1. monoclinic Mg2Si2P3Sb in C2: HSE06 hybrid DFT computed band gap 1.62 eV
2. orthorhombic TiW2NbSi4 in Pmm2: vdW-DF near-Fermi-level density of states (DOS, window half-width ≈ 0.2 eV) 0.489 states/eV per atom
3. monoclinic Na2La2Se3S in Cm: mBEEF mean atomic volume 27.6 Å³/atom
4. cubic TiTaCr4 in F-43m, -2% (110) biaxial strain: r2SCAN meta-GGA near-Fermi-level density of states (DOS, window half-width ≈ 0.2 eV) 0.565 states/eV per atom, ΔE vs. the undeformed cell 12.75 meV atom⁻¹, half-trace of the in-plane stress tensor (compression negative) -7.724 GPa
5. cubic CoGaGe in F-43m: rSCAN formation energy -0.08 eV/atom
6. tetragonal Mo2IrSi3 in P4/mmm, +3% (110) biaxial strain: SCAN near-Fermi-level density of states (DOS, window half-width ≈ 0.2 eV) 0.636 states/eV per atom, ΔE vs. the undeformed cell 22.68 meV atom⁻¹, half-trace of the in-plane stress tensor (compression negative) 8.119 GPa
7. orthorhombic YRu2Si2 in Fmmm: vdW-DF-cx near-Fermi-level density of states (DOS, window half-width ≈ 0.4 eV) 0.488 states/eV per atom
8. chalcopyrite CuGaS2 in I-42d, -3% uniaxial strain along [110], other dimensions held: HSE06 hybrid DFT mean distance to the closest neighbouring atom 2.277 Å, min. Ga–1NN distance 2.272 Å, d_max from Ga to its first coordination shell 2.280 Å
9. monoclinic Bi3AsS3Te3 in Pm, fixed Bi3SbS3Te3 cell: PBEsol0 computed smallest valence-to-conduction band gap at the same k-point 1.448 eV
10. LiNbO2 in P63/mmc: DFT (PBEsol) average lattice thermal conductivity at 300 K 22.56 W/m·K, lattice thermal conductivity perpendicular to the c axis at 300 K 31.23 W/m·K, phonon thermal conductivity along the c-axis at 300 K 5.210 W/m·K, mean κ_lat of the monoisotopic crystal at T = 300 K 22.94 W/m·K
11. tetragonal CaCu2GaSi in I4mm: r2SCAN meta-GGA room-temperature resistivity 14.1 uOhm cm
12. IrCuAl2 in Cmme: r2SCAN meta-GGA formation energy -0.72 eV/atom
13. hexagonal molybdenum mononitride (MoN) in P63/mmc, +2.4% (11-20) biaxial strain, out-of-plane dimension fixed: r2SCAN meta-GGA mean distance to the closest neighbouring atom 2.183 Å, min. Mo–1NN distance 2.159 Å, d_max from Mo to its first coordination shell 2.265 Å
14. cubic ZrRhNiZn in F-43m: r2SCAN-L formation energy -0.53 eV/atom
15. orthorhombic gallium arsenide (GaAs) in Cmc21: DFT (PBEsol) mean atomic volume 22.6 Å³/atom; vs experiment: GaAs (F-43m): volume = 22.59 Å³/atom (diffraction)
16. Mo2O3 in R-3c, +1% uniaxial strain along [11-20]: PBEsol+DMFT computed band gap 0.00 eV